DFT results

1. copper gallium aluminum oxide Cu₂GaAlO₄ in P-6m2: TASK (remark: doubtful) harmonic mean of the directional hole effective masses 1.636 mₑ
2. In₂Ga₂STe₃ in P3m1: PET-OMAD-S+D3(BJ) (machine-learned potential) K0 34 GPa
3. pyrochlore Lu2Ti2O7 in Fd-3m, +0.5% biaxial strain in the (001) plane: PET-OMat-S (machine-learned potential) E_strained − E_unstrained 0.697 meV/atom, average of the two in-plane principal stresses (tension taken as positive) 1.934 GPa
4. Ti-Co-Ga compound TiCo₂Ga in Fm-3m, (001) plane strained biaxially by +4.5%, remaining dimensions unchanged: DFT-r2SCAN (remark: doubtful) mean NN distance 2.584 angstrom, shortest center-to-vertex distance in the Co coordination polyhedron 2.584 angstrom, maximum distance from Co to its first-shell neighbors 2.584 angstrom
5. Y-Ru-Al-Sn compound Y₃RuAl₃Sn₂ in P-62m: DFT-r2SCAN volume 21.9 Å³/atom
6. Zr-Ag-Ga compound Zr₂AgGa in P4/mmm: DFT-r2SCAN (remark: doubtful) free-carrier plasma energy in the c direction 3.292 eV, ρλ along the c-axis 26.90 10⁻¹⁶ Ω m²
7. cobalt mononitride (CoN) in F-43m, at p = 9 GPa: AM05 density of states within about 0.2 eV of the Fermi energy 0.680 states/eV per atom, average band velocity magnitude at EF 5.200 10⁵ m/s
8. copper telluride Cu₃Te₂ in R32: MS-B86bl density of states within about 0.2 eV of the Fermi energy 0.643 states/eV per atom
9. ordered Ba₀.₅Sr₀.₅Te in R3m: DFT-HSE06 computed band-gap energy 2.46 eV
10. lithium barium zirconium sulfide Li₂Ba₂ZrS₅ in C2/m, (001) plane strained biaxially by +1%, remaining dimensions unchanged: DFT-r2SCAN E_strained − E_unstrained 1.807 meV/atom, average of the two in-plane principal stresses (tension taken as positive) 1.208 GPa
11. V-Zn compound V₅Zn in Cmmm: DFT-PBEsol density of states within about 0.2 eV of the Fermi energy 1.139 states/eV per atom, modulus of rigidity (Hill average) 54.76 GPa, VRH Young's modulus 149.2 GPa, VRH Poisson's ratio 0.362, vL (polycrystal) 6.093 km/s, polycrystalline transverse sound velocity 2.834 km/s
12. cesium cadmium phosphide CsCdP in P-6m2: PET-OMat-S (machine-learned potential) (remark: without LO-TO splitting) ω_max(Γ) 247 cm^-1
13. strontium gold copper silicide SrAuCuSi₂ in I-4m2: DFT-HSE06 volume 18.7 Å³/atom
14. montroydite (HgO) in Pnma, +3.38% shear strain between [100] and [001]: r2SCAN+rVV10 computed band-gap energy 1.61 eV [experimental value: unstrained HgO (Pnma): band gap = 2.19 eV (powder, photoconductivity)]
15. Ru-Cu-Al compound Ru₄CuAl₅ in P-6m2: MACE-MPA-0 (machine-learned potential) K0 156 GPa
16. lead monoxide (PbO) in I4/m, +2.4% shear, axes [100] and [001]: HISS (remark: doubtful: the k-points may have missed a band edge, or a crossing of bands) computed band-gap energy 2.42 eV [experimental value: PbO (P4/nmm): band gap = 1.94 eV (an indirect gap, at 300 K, by optical absorption, on a single crystal)]
17. ZrTaO₄F in P222₁: TM ΔEf -3.21 eV/atom
18. Na2AgCl3 in Immm, -2% biaxial strain in the (001) plane: DFT-HSE06 unit-cell parameter a 3.921 angstrom, b 5.517 angstrom, c-axis length 12.15 angstrom, calculated density 3.287 g/cm3, mean NN distance 2.759 angstrom, shortest center-to-vertex distance in the Cl coordination polyhedron 2.759 angstrom
19. BNbO4 in F-43m, +1% biaxial strain in the (001) plane: DFT-PBEsol volume 18.4 Å³/atom [experimental value: unstrained BNbO4 (I41/amd): volume = 8.81 Å³/atom (diffraction)]
20. BaSrH₃Br in C2/m: DFT-HSE06 computed band-gap energy 2.96 eV
21. cesium rubidium silver antimonide CsRbAgSb in Ama2, +3% biaxial strain parallel to (001): DFT-PBEsol volume 40.3 Å³/atom
22. Ti₄AlSiC₂ in P-6m2: HISS+SOC computed band-gap energy 0.00 eV
23. magnesium mercury zinc telluride MgHg₂Zn₃Te₆ in P3m1: N12-SX computed band-gap energy 1.08 eV
24. Mg2SrO3 in P-3m1: DFT-PBEsol harmonic mean of the directional hole effective masses 0.800 mₑ, modulus of rigidity (Hill average) 76.22 GPa, VRH Young's modulus 190.3 GPa, C11 212.3 GPa, C12 85.75 GPa
25. MgSc₂SiO₆ in R-3: r2SCAN50+SOC computed band-gap energy 10.17 eV
26. lanthanum gadolinium cobalt boride LaGdCo₆B₄ in P6/mmm: WC (remark: doubtful: it includes the strain energy of another functional's geometry) energy relative to the composition-weighted average of GdCo₃B₂ and LaCo₃B₂ in their P6/mmm forms 5.681 meV/atom
27. Ti₂MoGe₂Si₄ in C222: MACE-MPA-0 (machine-learned potential) (remark: without LO-TO splitting) ω_max(Γ) 371 cm^-1
28. Ta₂NiIrPt₂Zn₂ in C222, +0.8% biaxial strain parallel to (001): CHGNet 0.3.0 (machine-learned potential) lowest Γ-point phonon frequency excluding acoustic modes (imaginary reported as negative) -31.12 cm^-1
29. lithium cadmium bismuth fluoride LiCdBiF₆ in P3: LDA (VWN) harmonic mean of the directional hole effective masses 1.664 mₑ
30. Ge₃Pb₂C₃ in Fmm2: DFT-HSE06 (remark: without LO-TO splitting) ω_max(Γ) 635 cm^-1
31. Nb-Mn compound Nb₂Mn in I4/mmm: DFT-PBEsol C13 158.4 GPa, C33 308.2 GPa, C44 63.13 GPa, VRH Poisson's ratio 0.356, vL (polycrystal) 5.928 km/s, polycrystalline transverse sound velocity 2.802 km/s
32. Sc-Ni-Al compound Sc₂NiAl in P4/mmm: DFT-PBEsol density of states within about 0.2 eV of the Fermi energy 0.609 states/eV per atom, average band velocity magnitude at EF 3.554 10⁵ m/s, modulus of rigidity (Hill average) 43.09 GPa, VRH Young's modulus 112.3 GPa, C11 146.1 GPa, C12 70.31 GPa